DFT results

Formula & Space group & Case & Theory & Remark & Heat of formation [eV/atom] & experiment \\
\hline
CuEuGe$_{3}$ & #107 & - & HSE06 hybrid DFT & - & -0.3 & - \\
BaSi$_{2}$ & #194 & - & r²SCAN-L & - & -0.4 & BaSi2 (Pnma): formation enthalpy -140 kJ/mol (powder, Knudsen effusion vapour pressures) \\
Pb$_{3}$Sn$_{2}$S$_{3}$Se$_{2}$ & #166 & - & GGA-PBEsol & - & -0.5 & - \\
MgPb$_{4}$S$_{5}$ & #166 & - & TPSS & doubtful: it includes the strain energy of another functional's geometry & -0.7 & - \\
CdLuPO & #166 & - & PBEsol+D3(BJ) & doubtful: it includes the strain energy of another functional's geometry & -1.7 & - \\
Au$_{3}$La$_{2}$Si & #25 & - & PET-OMAD-S (machine-learned potential) & doubtful: it relaxed to a cell whose proportions differ from the given one's by over 8% & -0.9 & - \\
RhCdTlI$_{6}$ & #149 & - & r²SCAN+D3(BJ)-ATM+SOC & - & -0.7 & - \\
LuBaTe$_{2}$ & #123 & - & MACE-MPA-0 (machine-learned potential) & - & -1.3 & - \\
Al$_{3}$Rh$_{2}$Pd & #164 & - & PET-OMAD-S (machine-learned potential) & - & -1.0 & - \\
CdK$_{2}$GeSe$_{4}$ & #82 & - & DFT-LDA & - & -0.8 & - \\
CTiV & #164 & (2,2) superlattice & PET-MAD-S 1.6 (machine-learned potential) & - & -0.7 & - \\
InLiNa$_{2}$Br$_{4}$Cl$_{2}$ & #1 & - & GGA-PBEsol & - & -1.5 & - \\
BiHgRbBr$_{6}$ & #149 & - & GGA-PBEsol & - & -1.0 & - \\
NiCo$_{2}$W & #123 & - & r2SCAN meta-GGA & - & 0.1 & - \\
AlTl$_{3}$In$_{3}$As$_{7}$ & #160 & - & r2SCAN meta-GGA & - & -0.2 & - \\
In$_{3}$Co$_{2}$ & #164 & - & HSE06 hybrid DFT & doubtful & 0.0 & - \\
Fe$_{2}$CdSiP & #107 & - & r²SCAN+rVV10 & - & 0.0 & - \\
GaAlNAs & R3m & - & PET-OMat-S (machine-learned potential) & - & -0.3 & - \\
PbRh$_{2}$Y$_{2}$Si & #74 & - & SCAN+rVV10 & doubtful: it includes the strain energy of another functional's geometry & -0.9 & - \\
Cd5SnS4Te2 & P3m1 & - & LAK & doubtful: it includes the strain energy of another functional's geometry & -0.7 & - \\
ZnCdMgO$_{3}$ & #164 & - & r2SCAN meta-GGA & - & -1.9 & - \\
Cs$_{2}$N$_{3}$I & #127 & - & GGA-PBEsol & - & -0.7 & - \\
Ta5Rh & P4/mmm & - & HSE06 hybrid DFT & - & -0.3 & - \\
ZrGeO$_{4}$ & #109 & - & DFT-LDA & - & -2.8 & - \\